{"compound": "Na7Ni5AgO10", "space_group": "Cm", "method": "PBE+U", "largest local magnetic moment (spin contribution) [Bohr magnetons]": 1.730}
{"compound": "orthorhombic TiMnO3", "space_group": "Imma", "measured": "TiMnO3 (trigonal, R-3): ordered moment 4.55 μB (for Mn, 4.2 K)", "method": "r²SCAN", "remark": "not the ground state", "largest local magnetic moment (spin contribution) [Bohr magnetons]": 4.041}
{"compound": "hexagonal Mn2SeTe", "space_group": "P-6m2", "method": "SCAN", "largest local magnetic moment (spin contribution) [Bohr magnetons]": 4.244}
{"compound": "monoclinic H4CoO2BrCl", "space_group": "Cm", "system": "ferromagnetic (110) planes stacked antiferromagnetically", "method": "PBE", "largest local magnetic moment (spin contribution) [Bohr magnetons]": 2.544, "total energy with respect to the ferromagnetically initialised solution [meV per Co atom]": -16.74}
{"compound": "triclinic V2CuO6", "space_group": "P-1", "measured": "ordered moment 0.7 μB (triclinic, for Cu, 0 K, powder neutron diffraction with NMR extrapolation)", "method": "PBE", "largest local magnetic moment (spin contribution) [Bohr magnetons]": 0.673}
{"compound": "Sr2TiMnO6", "space_group": "P4/mmm", "method": "r²SCAN", "remark": "not the ground state", "largest local magnetic moment (spin contribution) [Bohr magnetons]": 2.727}
{"compound": "tetragonal Mn4Na4PAs3", "space_group": "P4mm", "method": "r²SCAN", "largest local magnetic moment (spin contribution) [Bohr magnetons]": 3.804}
{"compound": "NiAu4", "space_group": "Im-3m", "system": "on the lattice of NiHg4", "method": "PBEsol", "largest local magnetic moment (spin contribution) [Bohr magnetons]": 0.043, "near-E_F spin polarization [%]": -26.04}
{"compound": "triclinic VNaGe3O8", "space_group": "P-1", "method": "PBE+U", "largest local magnetic moment (spin contribution) [Bohr magnetons]": 1.870}
{"compound": "monoclinic Cr2BaB2O7", "space_group": "C2", "method": "PBE+U", "largest local magnetic moment (spin contribution) [Bohr magnetons]": 2.840}
{"compound": "trigonal Nb2Co2Mg2O9", "space_group": "P-3c1", "method": "PBE+U", "largest local magnetic moment (spin contribution) [Bohr magnetons]": 2.720}
{"compound": "CdCl2-type CoCl2", "space_group": "R-3m", "measured": "ordered moment 3.1 μB (rhombohedral, for Co, neutron diffraction)", "method": "vdW-DF-cx", "largest local magnetic moment (spin contribution) [Bohr magnetons]": 2.453}
{"compound": "rhombohedral CrAgS2", "space_group": "R3m", "system": "ferromagnetic (10-11) planes stacked antiferromagnetically", "measured": "CrAgS2 (R3m): ordered moment 2.66 μB (for Cr, at 1.5 K, by neutron diffraction, on a powder)", "method": "PBE", "largest local magnetic moment (spin contribution) [Bohr magnetons]": 2.967}
{"compound": "monoclinic MnMgSeTe", "space_group": "Pm", "system": "under uniaxial strain of +2% in the [001] direction", "method": "LDA", "largest local magnetic moment (spin contribution) [Bohr magnetons]": 4.008}
{"compound": "CuRh2O4", "space_group": "Fd-3m", "system": "-1.5% uniaxial strain along [110]", "measured": "CuRh2O4 (I41/amd): ordered moment 0.56 μB (for Cu, reduced by quantum fluctuations, at 4 K, by neutron diffraction, on a powder)", "method": "PBEsol", "largest local magnetic moment (spin contribution) [Bohr magnetons]": 0.224, "strain-induced change in total energy [meV atom⁻¹]": 0.580}
{"compound": "monoclinic Ni3SeO6", "space_group": "P21/c", "method": "PBE+U", "largest local magnetic moment (spin contribution) [Bohr magnetons]": 1.780}
{"compound": "cubic AlFeLa2O6", "space_group": "Fm-3m", "system": "pressure: 2.5 GPa", "method": "HSE06", "largest local magnetic moment (spin contribution) [Bohr magnetons]": 2.894}
{"compound": "PtCr2O4", "space_group": "Imma", "method": "r²SCAN", "largest local magnetic moment (spin contribution) [Bohr magnetons]": 3.680}
{"compound": "CdMnS2", "space_group": "Cm", "method": "PBE0", "largest local magnetic moment (spin contribution) [Bohr magnetons]": 4.448}
{"compound": "tetragonal MnBaSb2", "space_group": "I4/mmm", "measured": "ordered moment 3.95 μB (for Mn, at 4 K, by neutron diffraction, on a single crystal)", "method": "PBEsol", "largest local magnetic moment (spin contribution) [Bohr magnetons]": 3.618}
{"compound": "monoclinic Al2Fe2V2O9", "space_group": "P2", "method": "r²SCAN", "largest local magnetic moment (spin contribution) [Bohr magnetons]": 4.110}
{"compound": "hexagonal CoZr2Sc3", "space_group": "P63/mmc", "method": "PBE", "largest local magnetic moment (spin contribution) [Bohr magnetons]": 0.000}
{"compound": "tetragonal AuCeSb2", "space_group": "P4/nmm", "measured": "ordered moment 1.8 μB (single crystal, for Ce, 2 K, neutron diffraction)", "method": "SCAN", "largest local magnetic moment (spin contribution) [Bohr magnetons]": 0.525}
{"compound": "monoclinic Ni2Pd5La3As4", "space_group": "C2/m", "method": "PBE", "largest local magnetic moment (spin contribution) [Bohr magnetons]": 0.000}
{"compound": "Sr2NiMoO6", "space_group": "I4/m", "measured": "ordered moment 1.88 μB (for Ni, 20 K, neutron powder diffraction)", "method": "r²SCAN", "largest local magnetic moment (spin contribution) [Bohr magnetons]": 1.671}
{"compound": "trigonal CdGd6Si2Te14", "space_group": "P3", "method": "PBE+U", "largest local magnetic moment (spin contribution) [Bohr magnetons]": 6.890}
{"compound": "monoclinic V3TiSr4O12", "space_group": "C2/m", "method": "PBE+U", "largest local magnetic moment (spin contribution) [Bohr magnetons]": 1.020}
{"compound": "rhombohedral Ti2MnCdO6", "space_group": "R3", "method": "PBE", "largest local magnetic moment (spin contribution) [Bohr magnetons]": 4.007}
{"compound": "cubic FeF3", "space_group": "Pm-3m", "system": "(001) in-plane biaxial strain of -0.8%", "measured": "unstrained FeF3 (pyrochlore, Fd-3m): ordered moment 3.32 μB (for Fe, neutron diffraction)", "method": "r²SCAN", "largest local magnetic moment (spin contribution) [Bohr magnetons]": 4.354, "strain-induced change in total energy [meV atom⁻¹]": 2.229, "average in-plane stress (tensile positive) [GPa]": -2.542}
{"compound": "O3-VNaS2", "method": "r²SCAN+rVV10", "remark": "not the ground state", "largest local magnetic moment (spin contribution) [Bohr magnetons]": 1.853}
{"compound": "orthorhombic CrZrSi2", "space_group": "Immm", "method": "PBE", "largest local magnetic moment (spin contribution) [Bohr magnetons]": 0.000}
{"compound": "CoF2", "space_group": "P42/mnm", "system": "-4.5% biaxial strain in the (001) plane", "measured": "unstrained CoF2 (rutile, P42/mnm): ordered moment 2.57 μB (powder, for Co, neutron diffraction)", "method": "rSCAN", "largest local magnetic moment (spin contribution) [Bohr magnetons]": 2.566}